Mg2LaNbO6 (space group R3)
functional: r²SCAN+D3(BJ)
theoretical direct band gap: 4.168 eV

hexagonal-diamond Ge (space group P63/mmc), +2% uniaxial strain along [1-100]
functional: DFT-r2SCAN
average volume per atom: 23 Å³/atom
experiment: unstrained Ge (Fd-3m): volume 22.63 Å³/atom (diffraction)

AlGaB2AsP3 (space group Pm)
functional: SCAN
remark: doubtful: it includes the strain energy of another functional's geometry
E_form: -0.2 eV/atom

AgY2Cd (space group P4/mmm)
functional: MS2
E_form: -0.4 eV/atom

AgCaSeCl (space group R-3m)
functional: DFT (LDA)
theoretical direct band gap: 1.570 eV

Cd2Na2Cs2Te3Se (space group C2)
functional: DD-RSH-CAM
theoretical bandgap: 2.6 eV

W5Ti3 (space group Im-3m)
functional: DFT-r2SCAN
density: 13.96 g/cm^3
average nearest-neighbor distance ⟨d_NN⟩: 2.738 angstrom
unit cell dimension a: 6.323 angstrom
average Ti-site bond length (8 nearest neighbors): 2.738 angstrom

marcasite-type RuSb2
functional: DFT-r2SCAN
lowest ω_opt(Γ) (< 0 if imaginary): 93.52 cm^-1

D019 InNi3, (11-20)-plane biaxial strain: +4.5%, cell clamped out of plane
functional: DFT-PBEsol
remark: without LO-TO splitting
maximum zone-center phonon frequency (no LO-TO splitting): 232 cm^-1

Ga3InAs2Sb2 (space group Amm2), at a pressure of 8 GPa
functional: DFT-r2SCAN
remark: without LO-TO splitting
maximum zone-center phonon frequency (no LO-TO splitting): 271 cm^-1

Cu2CdPbS2Te2 (space group Fmm2), at 2 GPa
functional: DFT (LDA)
theoretical bandgap: 0.0 eV

VCr3B8 (space group P6/mmm)
functional: DFT-PBEsol
incompressibility: 273 GPa

SnCu2BeTe4 (space group I-4), ε_[100] = -1.6%, uniaxial
functional: MACE-MPA-0 (machine-learned potential)
lowest ω_opt(Γ) (< 0 if imaginary): 59.23 cm^-1

BiTeF (space group P63mc)
functional: DFT-r2SCAN
remark: doubtful
electron effective mass m*: 0.30 m0

hexagonal VB2
functional: DFT-HSE06
remark: doubtful: it includes the strain energy of another functional's geometry
E_form: -0.8 eV/atom
experiment: formation enthalpy -203.67 kJ/mol, or -0.70363 eV/atom (298 K)

Cu3VS3Te (space group R3m)
functional: LDA+U
θ_D^el: 284.6 K

Ga2Mo3TiC2 (space group P3m1)
functional: DFT (LDA)
average volume per atom: 13 Å³/atom

Zn2Cd2Mg2Te5S (space group C2)
functional: DFT-PBEsol
average volume per atom: 30 Å³/atom

LaPdZnGa2 (space group F222)
functional: DFT-PBEsol
density of states within about 0.4 eV of the Fermi energy: 0.630 states/eV per atom

delta-TiN
functional: DFT (LDA)
remark: without LO-TO splitting
maximum zone-center phonon frequency (no LO-TO splitting): 553 cm^-1

perovskite ZnKF3 (space group Pm-3m), at a pressure of 5 GPa
functional: DFT-HSE06
theoretical bandgap: 6.5 eV

GaY2Si2 (space group C2/m)
functional: r²SCAN-L
density of states within about 0.4 eV of the Fermi energy: 0.444 states/eV per atom

Ir3Cr (space group Pm-3m), (110) plane strained biaxially by -1.5%
functional: DFT-r2SCAN
average volume per atom: 13 Å³/atom

NbCoNiAl (space group F-43m), +2% uniaxial strain along [111]
functional: DFT-r2SCAN
unit cell dimension a: 5.983 angstrom
density: 7.368 g/cm^3
average nearest-neighbor distance ⟨d_NN⟩: 2.574 angstrom
minimum first-shell distance around Ni: 2.570 angstrom
maximum distance from Ni to its first-shell neighbors: 2.652 angstrom
avg. transverse strain ε_T: -0.477 %

Al2In2As3P (space group Pmm2)
functional: GW (G0W0 from r²SCAN)
theoretical bandgap: 1.8 eV

AlTa4 (space group I4/m)
functional: r²SCAN+D3(BJ)
average volume per atom: 18 Å³/atom

HfKCsF6 (space group P312)
functional: PET-MAD-S 1.6 (machine-learned potential)
G_Hill: 6.30 GPa
VRH Young's modulus: 16.93 GPa
C11: 36.48 GPa
C12: 26.22 GPa
C13: 13.24 GPa
C33: 14.58 GPa

PtRhLa (space group Imma)
functional: DFT-r2SCAN
density of states within about 0.2 eV of the Fermi energy: 0.636 states/eV per atom
direction-averaged Drude plasma frequency: 3.919 eV
mean ρ_0 × λ over crystal directions: 13.55 10⁻¹⁶ Ω m²

ZnCdMgS3 (space group Cm)
functional: DFT-PBEsol
average volume per atom: 22 Å³/atom

LiSrSb (space group P4/nmm)
functional: PET-MAD-S 1.6 (machine-learned potential)
remark: without LO-TO splitting
maximum zone-center phonon frequency (no LO-TO splitting): 352 cm^-1

BiNbHf2 (space group P4/mmm)
functional: DFT-r2SCAN
E_form: -0.2 eV/atom

Sb2GeTe4 (space group C2/m)
functional: DFT-PBEsol
average Sb-site bond length (6 nearest neighbors): 3.066 angstrom